Computed values

Calculations on orthorhombic W3ZrSi4 (Pmm2, No. 25) (-0.5% strain applied along the [010] axis) with DFT (PBEsol) yield a lattice constant a of 3.101 Å, a lattice constant b of 7.621 Å, a lattice constant c of 5.190 Å, a density of 10.22 g/cm³, a mean distance to the nearest neighbour of 2.544 Å and a shortest distance from W to its first shell of neighbours of 2.487 Å.

Calculations on tetragonal AlFe2Mo (I4/mmm, No. 139) ((001) biaxial strain, ε = -4.5%) with EAM (force field) (remark: doubtful) yield an energy relative to the unstrained cell of 27.61 meV/atom and a mean in-plane stress, positive in tension of -6.510 GPa.

With r2SCAN meta-GGA, we obtain for orthorhombic NiPdCoSi6 (Imm2, No. 44) (-0.8% strain applied along the [010] axis) a lattice constant a of 3.839 Å, a lattice constant b of 5.540 Å, a lattice constant c of 11.53 Å, a density of 5.318 g/cm³, a mean distance to the nearest neighbour of 2.325 Å and a shortest distance from Ni to its first shell of neighbours of 2.333 Å.

Calculations on tetragonal tungsten(VI) oxide (P4/nmm, No. 129) ((110) biaxial strain, ε = -4.5%) with MACE-MPA-0 (machine-learned potential) (remark: doubtful: the result may have an error that comes from the set-up or the analysis; without LO-TO splitting) yield a highest zone-center phonon of 838 cm⁻¹.

Calculations on Sn2CGe (P-4m2) with PET-OMat-S (machine-learned potential) (remark: without LO-TO splitting) yield a highest zone-center phonon of 448 cm⁻¹.

Calculations on MnFe3Co4 (Cm) (+1.6% biaxial strain in the (001) plane) with DFT (PBEsol) yield a spin polarisation near the Fermi level of -33.23 %, a largest spin moment on one atom of 2.667 μB, an energy relative to the unstrained cell of 6.056 meV/atom and a mean in-plane stress, positive in tension of 5.574 GPa.

With DFT (PBEsol), we obtain for rhombohedral AlLaO3 (R-3c) (on the lattice of AlInO3) a mean distance to the nearest neighbour of 1.996 Å and a mean distance from the La site to its 6 nearest neighbours of 2.575 Å.

Calculations on CdSnPSb (R3m) with PET-OMat-S (machine-learned potential) yield a lowest optical phonon at the zone centre (negative if imaginary) of 41.87 cm⁻¹.

Calculations on Bi4TeSe3 (R-3m) (+2% biaxial strain in the (0001) plane) with GFN1-xTB (tight binding) (remark: doubtful: it relaxed to a cell whose proportions differ from the given one's by over 8%) yield an energy relative to the unstrained cell of 7.665 meV/atom and a mean in-plane stress, positive in tension of 2.599 GPa.

With DFT (PBEsol), we obtain for wurtzite ZnO (P63mc) (remark: without LO-TO splitting) a highest zone-center phonon of 530 cm⁻¹. When it is measured, the highest zone-centre phonon is 552 cm⁻¹ (the silent B1 mode, at 10 K, by inelastic neutron scattering, on a single crystal).

With SevenNet-l3i5 (machine-learned potential), we obtain for trigonal AgNi2Co3 (P-3m1, No. 164) a formation energy of 0.13 eV per atom.

With DFT (PBE), we obtain for monoclinic Ge3Si (C2/m, No. 12) (+3% strain applied along the [001] axis) a theoretical band gap of 0.00 eV.

Calculations on LaTiO2S (P4/mmm) with WC (remark: doubtful: it includes the strain energy of another functional's geometry) yield a formation energy of -2.72 eV per atom.

Calculations on tetragonal Fe2OSe (I-4m2, No. 119) with PET-OMat-S (machine-learned potential) (remark: not the ground state; without LO-TO splitting) yield a highest zone-center phonon of 407 cm⁻¹.

Calculations on a 2D form of FeMnTe2 with PW91 yield a density of states within about 0.2 eV of the Fermi level of 0.614 states/eV per atom, a spin polarisation near the Fermi level of 53.97 % and a largest spin moment on one atom of 2.073 μB.

With PBEsol+D3(BJ), we obtain for CsNaPb2Br6 (P4/mmm) (at 3 GPa) a volume of 34.6 Å³ per atom.